First-principles data

compound & symmetry & case & functional & result & measured \\
\hline
Ni₂Mn₃O₈ & C2/m, no. 12 & - & r2SCAN meta-GGA & a 9.291 Å; lattice parameter b 5.661 Å; c-axis length 4.850 Å & - \\
Mg₂AgInSe₄ & I4̄2m, no. 121 & Si-for-In substitution, site fraction 1/5 & r2SCAN meta-GGA & a 6.075 Å; c-axis length 11.68 Å; average distance from the dopant site to its 4 nearest neighbors 2.407 Å; relative change in volume per atom -0.800 % & - \\
In2Ga2PAs3 & Cmm2 & - & r2SCAN meta-GGA & a 8.214 Å; lattice parameter b 8.239 Å; c-axis length 5.871 Å & - \\
Cu₂GeS₃ & Imm2, no. 44 & Sb-for-S substitution (next to 3 Cu and 1 Ge), site fraction 1/15 & r2SCAN meta-GGA & a 3.776 Å; lattice parameter b 11.24 Å; c-axis length 5.322 Å; average distance from the dopant site to its 4 nearest neighbors 2.506 Å; relative change in volume per atom 2.852 % & - \\
MgSc₂In & Pmmm, no. 47 & - & r2SCAN meta-GGA & a 3.286 Å; lattice parameter b 4.282 Å; c-axis length 6.440 Å; calculated density 4.198 g/cm3; average distance from each atom to its closest neighbor 3.134 Å; shortest interatomic distance d_min 3.126 Å & - \\
SnTiNb₂S₈ & C2, no. 5 & - & r²SCAN+D3(BJ) & a 11.46 Å; lattice parameter b 7.121 Å; c-axis length 6.084 Å; calculated density 4.072 g/cm3; cell angle beta (conventional cell) 90.13 degrees; mean interlayer d-spacing 5.731 Å & - \\
Sr₂Pt₄Al₃Si & C222, no. 21 & Ni-for-Al substitution (4-fold site), site fraction 1/9 & DFT (PBEsol) & a 5.925 Å; lattice parameter b 6.444 Å; c-axis length 9.869 Å; average distance from the dopant site to its 4 nearest neighbors 2.485 Å; relative change in volume per atom -1.017 % & - \\
AgCu₂I₄ & P4̄2m, no. 111 & - & r2SCAN meta-GGA & a 5.985 Å; c-axis length 6.365 Å & - \\
Ba2SiSe4 & P21/m & - & HSE06 hybrid DFT & a 6.999 Å; lattice parameter b 7.075 Å; c-axis length 9.223 Å & a = 9.18, b = 7.03, c = 6.87 Å (on the paper's own axes) \\
Zr2S & P63/mmc & - & r2SCAN meta-GGA & a 3.446 Å; c-axis length 11.92 Å & - \\
MgAgInSe3 & Cm & - & HSE06 hybrid DFT & a 14.15 Å; lattice parameter b 4.252 Å; c-axis length 6.088 Å; calculated density 4.856 g/cm3; average distance from each atom to its closest neighbor 2.576 Å; cell angle beta (conventional cell) 115.3 degrees & - \\
LaAuAsH & P3m1 & - & r2SCAN meta-GGA & a 4.370 Å; c-axis length 4.558 Å & - \\
As₃Se₂ & C2/m, no. 12 & - & rev-vdW-DF2 & a 6.568 Å; lattice parameter b 3.766 Å; c-axis length 9.440 Å; calculated density 5.718 g/cm3; average distance from each atom to its closest neighbor 2.632 Å; average nearest-neighbor distance around Se (CN = 3) 2.705 Å & - \\
Ba₃SiO₅ & I4/mcm, no. 140 & Cd-for-Si substitution, site fraction 1/4 & r2SCAN meta-GGA & a 7.281 Å; c-axis length 11.68 Å; average distance from the dopant site to its 4 nearest neighbors 2.087 Å; relative change in volume per atom 3.075 % & - \\
MgAu₅Al & P4/mmm, no. 123 & - & r2SCAN meta-GGA & a 4.222 Å; c-axis length 6.983 Å & - \\
InGa3P2As2 & R3m & - & r2SCAN meta-GGA & a 4.003 Å; c-axis length 39.47 Å & - \\
WZnAl2 & I4/mmm & - & r2SCAN meta-GGA & a 3.765 Å; c-axis length 8.233 Å & - \\
Sr₂ZnAsBi & P1̄, no. 2 & Lu-for-Sr substitution (3-fold site), site fraction 1/12 & r2SCAN meta-GGA & a 4.527 Å; lattice parameter b 7.599 Å; c-axis length 9.502 Å; average distance from the dopant site to its 3 nearest neighbors 2.769 Å; relative change in volume per atom -2.218 % & - \\
IrAl2 & P31m & Sn substituting for Al (13-fold site), 1 in 36 & r2SCAN meta-GGA & a 7.124 Å; c-axis length 2.983 Å; average distance from the dopant site to its 13 nearest neighbors 2.855 Å; relative change in volume per atom 0.921 % & - \\
PdRhSe3 & R-3 & - & r2SCAN meta-GGA & a 6.391 Å; c-axis length 16.78 Å; calculated density 7.492 g/cm3; average distance from each atom to its closest neighbor 2.491 Å; shortest interatomic distance d_min 2.478 Å & - \\
Ga3Al2N4P & Cm & Hg substituting for Al (site 1 of 2), 1 in 6 & r2SCAN meta-GGA & a 11.05 Å; lattice parameter b 3.237 Å; c-axis length 8.189 Å; average distance from the dopant site to its 4 nearest neighbors 2.276 Å; relative change in volume per atom 2.879 % & - \\
In₂GaN₃ & P3̄m1, no. 164 & - & r2SCAN meta-GGA & a 3.196 Å; c-axis length 7.856 Å; calculated density 8.158 g/cm3; average distance from each atom to its closest neighbor 2.240 Å; shortest interatomic distance d_min 2.182 Å & - \\
Mo₂GaC & R3m, no. 160 & Mn-for-Mo substitution (site 1 of 2), x_Mn = 25% & DFT (PBEsol) & a 2.974 Å; c-axis length 19.40 Å; average distance from the dopant site to its 3 nearest neighbors 1.949 Å; relative change in volume per atom -4.226 % & - \\
2H-TaS₂ & - & Hf-for-Ta substitution, x_Hf = 4.17% & r²SCAN+D3(BJ) & a 3.330 Å; c-axis length 12.10 Å; average distance from the dopant site to its 6 nearest neighbors 2.525 Å; relative change in volume per atom 0.622 % & - \\
BaH₂O₇Cl₂ & C2/c, no. 15 & Te-for-Cl substitution, site fraction 1/4 & HSE06 hybrid DFT & a 12.84 Å; lattice parameter b 8.068 Å; c-axis length 9.003 Å; average distance from the dopant site to its 3 nearest neighbors 1.824 Å; relative change in volume per atom 3.439 % & - \\
CsCaSbCl6 & P312 & - & HSE06 hybrid DFT & a 7.119 Å; c-axis length 7.676 Å & - \\
YCuTe₂ & P2/m, no. 10 & Ag-for-Cu substitution, x_Ag = 12.5% & HSE06 hybrid DFT & a 6.993 Å; lattice parameter b 4.358 Å; c-axis length 7.543 Å; average distance from the dopant site to its 4 nearest neighbors 2.762 Å; relative change in volume per atom 1.419 % & - \\
Y₂AgZn₄Al₃ & C222, no. 21 & Co-for-Zn substitution (site 2 of 3), site fraction 1/12 & r2SCAN meta-GGA & a 5.837 Å; lattice parameter b 5.849 Å; c-axis length 10.76 Å; average distance from the dopant site to its 4 nearest neighbors 2.369 Å; relative change in volume per atom -1.110 % & - \\
NiCu2Al2 & R3m & Sn substituting for Al (next to 6 Al and 6 Cu), 1 in 14 & r2SCAN meta-GGA & a 2.709 Å; c-axis length 30.31 Å; average distance from the dopant site to its 12 nearest neighbors 2.725 Å; relative change in volume per atom 2.186 % & - \\
TiAl₂Br₈ & C2/c, no. 15 & Hg-for-Al substitution, site fraction 1/8 & r²SCAN+D3(BJ) & a 18.24 Å; lattice parameter b 7.957 Å; c-axis length 12.53 Å; average distance from the dopant site to its 4 nearest neighbors 2.680 Å; relative change in volume per atom 0.573 % & - \\
Ga₂SnTe & I4̄2d, no. 122 & - & r2SCAN meta-GGA & a 6.194 Å; c-axis length 12.50 Å; calculated density 5.345 g/cm3; average distance from each atom to its closest neighbor 2.658 Å; shortest interatomic distance d_min 2.625 Å & - \\
YSc2In3N6 & Pmm2 & Ge substituting for In (site 1 of 3), 1 in 6 & r2SCAN meta-GGA & a 3.274 Å; lattice parameter b 4.671 Å; c-axis length 9.758 Å; average distance from the dopant site to its 6 nearest neighbors 2.239 Å; relative change in volume per atom -1.103 % & - \\